Q: What does LDA give for PrOCl(100) (space group P4/nmm) (3.9 Å thin film)?
A: The net moment is 0.67 μB/atom.

Task: estimate the PBE result for NiPd$_2$PtSiGe$_3$ (space group Pm) (remark: doubtful: it includes the strain energy of another functional's geometry).
Answer: energy of formation -0.43 eV/atom

Q: What does LDA give for Sc$_2$SeTe$_2$ (space group R$\bar{3}$m)?
A: The volume is 25.4 Å³/atom.

Q: What does PBE give for NaCl-type LiBr(001) (8.3 Å thin film)?
A: The computed smallest direct gap is 4.911 eV.
Experiment gives bulk LiBr (Fm-3m) a band gap of 7.6 eV.

Q: What does PBEsol give for a neutral Si vacancy (4-fold site) in OsSi (space group R3) (under +1% of biaxial strain in the (111) plane, 32-atom cell)?
A: The mean outward shift of the defect site's first shell of neighbours is -0.031 Å and the largest shift of a host atom is 0.116 Å.

Task: estimate the revPBE result for CoFeTa$_9$S$_6$ (space group P$\bar{6}$) (remark: doubtful).
Answer: density of states within about 0.4 eV of the Fermi level 0.527 states/eV per atom

Q: What does r2SCAN give for Ca$_4$SrS$_5$(11$\bar{2}$0) (space group R$\bar{3}$m) (4.0 Å thin film)?
A: The ionization energy is 5.05 eV.

Q: What does PBE+D3(BJ) give for a freestanding sheet of MoWSe$_3$Te (space group Pmn2$_1$) (1-layer-thick film)?
A: The mean distance to the nearest neighbour is 2.562 Å, the height between the outermost atoms is 3.570 Å, the lattice constant a is 3.333 Å and the lattice constant b is 5.768 Å.

Task: estimate the PBE result for GaAlN2 (space group R-3m).
Answer: static permittivity 34.7

Q: What does PBEsol give for a neutral Pb vacancy in A15 Nb3Pb (space group Pm-3n) (32-atom cell)?
A: The density of states within about 0.4 eV of the Fermi level is 1.203 states/eV per atom.

Q: What does PBE give for BiInO3 (space group Pnma)?
A: The lattice constant a is 6.090 Å, the lattice constant b is 8.202 Å, the lattice constant c is 5.666 Å, the density is 8.726 g/cm³, the mean distance to the nearest neighbour is 2.207 Å and the shortest distance between two atoms is 2.205 Å.
When it is measured, a = 5.955, b = 8.386, c = 5.602 Å (diffraction, on the paper's own axes).

Q: What does WC give for HfLa$_2$BaO$_6$(001) (space group P2$_1$/c) (4.4 Å thin film)?
A: The ionization energy is 2.92 eV.